Computed values

MgHgSn2As4 (I-4) | WC | heat of formation: -0.15 eV per atom
ZrCuAl (Imma) | DFT (r2SCAN) | mean atomic volume: 16.2 Å³ per atom
cubic Ni<sub>2</sub>CoGe (F-43m) | SevenNet-0 (machine-learned potential) (remark: without LO-TO splitting) | highest Γ-point phonon frequency: 210 cm^-1
monoclinic magnesium metagermanate (MgGeO<sub>3</sub>) (P2<sub>1</sub>/m) | MACE-MPA-0+D3(BJ) (machine-learned potential) | mean atomic volume: 12.3 Å³ per atom [measured: MgGeO3 (C2/c): volume = 10.88 Å³/atom (293 K, diffraction)]
orthorhombic ordered Ga<sub>0.2</sub>Al<sub>0.8</sub>N (Imm2), in the unit cell of InAl<sub>4</sub>N<sub>5</sub> | N12 | calculated E<sub>g</sub> (direct): 3.161 eV
orthorhombic Ta<sub>4</sub>MoSi<sub>3</sub> (Cmmm), 2 GPa | DFT (r2SCAN) | a-axis lattice constant: 5.994 Å | cell parameter along the b axis: 11.82 Å | unit-cell edge length c: 3.529 Å | theoretical density: 12.00 g/cm3 | mean NN distance: 2.702 Å | ⟨d⟩ from the Ta site to its 12 NNs: 2.827 Å
tetragonal Sc<sub>2</sub>MnAuC (P4/mmm) | DFT-PBEsol (remark: not the ground state) | transverse wave speed c<sub>T</sub> in a polycrystalline solid: 3.053 km/s | Θ<sub>D</sub> (elastic): 404.4 K
monoclinic Nb<sub>5</sub>Rh (C2/m) | DFT (r2SCAN) | DOS near E<sub>F</sub> (about ±0.2 eV): 0.604 states/eV per atom